According to LDA, MgO [F-43m] has a low-frequency dielectric constant of 6. In experiments on MgO (Fm-3m), the static permittivity is 9.65 (298 K, dielectric measurement).